Computed values

Crystal  Symmetry  System  Method  Remark  Result  measured
TiIr2In  Fm-3m  -  PBEsol  without LO-TO splitting  highest Γ-point phonon frequency 206 cm^-1  -
orthorhombic WV3C4  Amm2, #38  on the lattice of WSi3C4  PBEsol  -  DOS within ~0.2 eV of EF 0.706 states/eV per atom  -
trigonal In3Al3PSb5  P3m1, #156  -  r²SCAN  doubtful: the gap is so narrow that the bands may be crossed or inverted  computed bandgap energy 0.04 eV  -
FePt2Cu  P4/mmm  -  optB88-vdW  -  DOS within ~0.2 eV of EF 0.655 states/eV per atom; average vF 4.934 10⁵ m/s; degree of spin polarisation around EF -29.17 %; largest local magnetic moment (spin contribution) 2.926 μ_B  -
MgSiAsP  I212121  -  r²SCAN  without LO-TO splitting  highest Γ-point phonon frequency 464 cm^-1  -
rhombohedral YAuTe2  R-3m, #166  -  PET-OMAD-S (machine-learned potential)  without LO-TO splitting  highest Γ-point phonon frequency 216 cm^-1  -
trigonal MgCd5Te6  P3m1, #156  -  PBEsol  without LO-TO splitting  highest Γ-point phonon frequency 260 cm^-1  -
trigonal BaSrAl2Ga2O8  P-3, #147  -  PBEsol  doubtful  hole conductivity effective mass (directional harmonic mean) 2.145 m_e  -
rhombohedral ScFClI  R3m, #160  -  SevenNet-l3i5+D3(BJ) (machine-learned potential)  without LO-TO splitting  highest Γ-point phonon frequency 314 cm^-1  -
rhombohedral K3TaSeTe3  R3m, #160  -  HSE06  without LO-TO splitting  highest Γ-point phonon frequency 286 cm^-1  -
rhombohedral InGa3AsSb3  R3m, #160  -3% biaxial strain in the (0001) plane  r²SCAN  without LO-TO splitting  highest Γ-point phonon frequency 254 cm^-1  -
cubic antiperovskite Sr3SiO  -  -  BEEF-vdW  -  polycrystalline longitudinal sound velocity 4.997 km s⁻¹; S-wave velocity of the polycrystalline material 3.133 km s⁻¹; elastic Debye temperature θD 346.2 K  -
rhombohedral CdLa2SiO6  R-3, #148  -  r²SCAN  without LO-TO splitting  highest Γ-point phonon frequency 733 cm^-1  -
cubic CaYIr4  F-43m, #216  +3% biaxial strain in the (001) plane, other dimensions held  HSE06  without LO-TO splitting  highest Γ-point phonon frequency 216 cm^-1  -
tetragonal Pb4SnS5  I4/mmm, #139  -  PET-OMAD-S (machine-learned potential)  -  mean atomic volume 25.3 Å³ per atom  -
cubic ZrNbMoCu  F-43m, #216  -  HSE06  -  mean atomic volume 16.9 Å³ per atom  -
Al2B2N2SbAs  Cm  -  r²SCAN  -  ΔEf -0.44 eV per atom  -
orthorhombic Sr2CdBiSb  Cmc2_1, #36  -  PBEsol  -  mean atomic volume 33.2 Å³ per atom  -
trigonal IrPt2Al2  P-3m1, #164  at 10 GPa  PET-OMAD-S (machine-learned potential)  without LO-TO splitting  highest Γ-point phonon frequency 396 cm^-1  -
quaternary Heusler MnCoNiSn  -  -  SCAN  -  magnetization M 1.49 μB/atom  saturation moment per atom = 1.2 μB (5 K, magnetisation isotherm to 50 kOe)
rhombohedral Sn5SSe3Te  R3m, #160  -0.75% uniaxial strain along [0001]  PBEsol  -  computed bandgap energy 0.00 eV  -
CsInTe2  I-4m2  -  r²SCAN  -  hole conductivity effective mass (directional harmonic mean) 0.859 m_e  -
trigonal Ba3P2O2Se6  P-3m1, #164  on the lattice of Ba3P2O2S6  HSE03  -  computed bandgap energy 1.42 eV  -
CaMg2Al2Se6  P1  -  optPBE-vdW  -  average electron effective mass 0.29 m_e  -